First-principles data

Compound & Symmetry & Functional & Remark & Theoretical bandgap energy [eV] & lab value \\
\hline
Pd-Pt compound Pd$_{5}$Pt$_{3}$ & I-4m2 & HSE & - & 0.0 & - \\
Li$_{2}$AgPO$_{4}$ & I-42m & HSE & - & 3.9 & - \\
lead tetrachloride (PbCl$_{4}$) & C2/c & HSE & - & 2.9 & - \\
MoPt5Zn4 & P4/mmm & r²SCAN & - & 0.0 & - \\
ZnIBr$_{2}$ & P1 & r2SCAN+rVV10 & - & 2.1 & - \\
LiMnO(AsO$_{4}$) & P-1 & r2SCAN+U & - & 1.6 & - \\
BaMgCdCl6 & P-31c & HSE & - & 5.8 & - \\
azurite Cu$_{3}$(CO$_{3}$)$_{2}$(OH)$_{2}$ & - & r²SCAN & - & 1.4 & - \\
cesium gadolinium telluride (CsGdTe$_{2}$) & R-3m & HSE & - & 1.9 & - \\
copper gold silicide (Cu$_{8}$Au$_{2}$Si) & C2/m & r²SCAN & - & 0.0 & - \\
zirconium vanadium telluride (Zr$_{2}$VTe$_{6}$) & C2/m & HSE & - & 0.0 & - \\
Ba$_{2}$H$_{3}$I & P-3m1 & HSE & - & 3.1 & - \\
manganese fluoride (Mn$_{2}$F$_{5}$) & C2/c & HSE & - & 0.0 & - \\
platinum gold fluoride (PtAu$_{2}$F$_{8}$) & P-1 & HSE & - & 1.4 & - \\
rubidium dichloroiodide (RbICl$_{2}$) & R-3m & HSE & - & 3.1 & - \\
CsRbHBr$_{3}$ & Cmcm & HSE & - & 5.1 & - \\
MnNbSe4 & P2/m & HSE & - & 0.0 & - \\
KNaCd2Br6 & R3 & HSE & - & 3.0 & - \\
tin selenide (Sn$_{5}$Se$_{7}$) & C2/m & HSE & - & 0.0 & - \\
ZnSnAs2 & P-4m2 & HSE & - & 0.5 & ZnSnAs2 (I-42d): band gap 0.73 eV \\
Hg$_{3}$ZrS$_{2}$Cl$_{6}$ & P-3m1 & HSE & - & 3.9 & - \\
potassium iridium osmium oxide (K$_{2}$IrOs$_{3}$O$_{12}$) & C2 & HSE & - & 0.1 & - \\
BaPdSnSi2 & I4mm & HSE & - & 0.0 & - \\
C$_{4}$H$_{8}$N$_{2}$O$_{5}$ & Pnma & HSE & - & 5.6 & - \\
calcium ferrate(IV) (CaFeO$_{3}$) & Imma & HSE & - & 0.0 & - \\
Y-Fe-Sn compound Y$_{2}$FeSn$_{6}$ & Cmmm & r²SCAN & - & 0.0 & - \\
NiSiSe & Pca2$_{1}$ & HSE & - & 0.4 & - \\
rubidium holmium thulium selenide (Rb$_{4}$HoTm$_{3}$Se$_{8}$) & R-3m & HSE & 4f levels left out & 2.7 & - \\
NaGe$_{3}$SbTe$_{5}$ & R3m & HSE & - & 1.1 & - \\
garnet-type Cd$_{3}$Sc$_{2}$Ge$_{3}$O$_{12}$ & - & HSE & - & 4.2 & - \\
Sc-Rh-Ag compound Sc$_{3}$Rh$_{2}$Ag & P4/mmm & r²SCAN & - & 0.0 & - \\
BaFe$_{2}$(PO$_{4}$)$_{2}$ & P1 & GW (G₀W₀@HSE06) & - & 4.8 & BaFe2(PO4)2 (R-3): optical gap 1.5 eV (optical spectroscopy) \\